Simulation summary

Formula, Symmetry, Functional, Formation energy [eV per atom], measured
Bi2FeO6, "P-1, triclinic", r2SCAN, -1.2, -
perovskite HoGaO3, -, r²SCAN+rVV10, -3.1, -
Li2Ti6O13, C2/m, r2SCAN, -3.2, -
K2PtBr4, "P4/mmm, tetragonal", r2SCAN, -1.3, formation enthalpy = -923.4 kJ/mol
V2WO8, "Cm, monoclinic", r2SCAN, -2.4, -
InAsSe, "Pm, monoclinic", r²SCAN+rVV10, -0.4, -
YIr3B2, "P6/mmm, hexagonal", r2SCAN, -0.8, -
Ti4GaN2, "P6_3/mmc, hexagonal", r2SCAN, -1.4, -
Lu2CoGa8, "P4/mmm, tetragonal", r2SCAN, -0.5, -
Pr2BiN, "P4/nmm, tetragonal", r2SCAN, -1.4, -
YBiTe3, R3m, r²SCAN+rVV10, -1.0, -
SrYAgS3, "Cmcm, orthorhombic", r²SCAN+rVV10, -1.9, -
InGa2P3, Cc, r²SCAN+rVV10, -0.4, -
LaPd2Si, "Pnma, orthorhombic", r2SCAN, -0.9, -
Mg3WO6, P21/c, r2SCAN, -2.7, -
BaSrMgP2, "Cmc2_1, orthorhombic", r²SCAN+rVV10, -1.2, -
Sc(OH)3, R-3, r2SCAN, -2.1, Sc(OH)3 (Im-3): formation enthalpy = -1363.6 kJ/mol (298 K)
Li5CuAl2, R3m, r2SCAN, -0.1, -
ScHf2Sn, "P4/mmm, tetragonal", r2SCAN, -0.3, -
CaZn2F6, P-31m, r²SCAN+rVV10, -3.2, -
ordered Mg0.5Zn0.5Se, "P-4m2, tetragonal", r²SCAN+rVV10, -1.1, -
MgAl2O4, P21/m, r2SCAN, -3.2, "MgAl2O4 (Fd-3m): formation enthalpy = -2299 kJ/mol (298 K, NIST-JANAF thermochemical tables)"
Zn4TeS3, P-43m, HSE06, -0.8, -
ordered Cd0.75Zn0.25Te, "I-42m, tetragonal", r²SCAN+rVV10, -0.5, -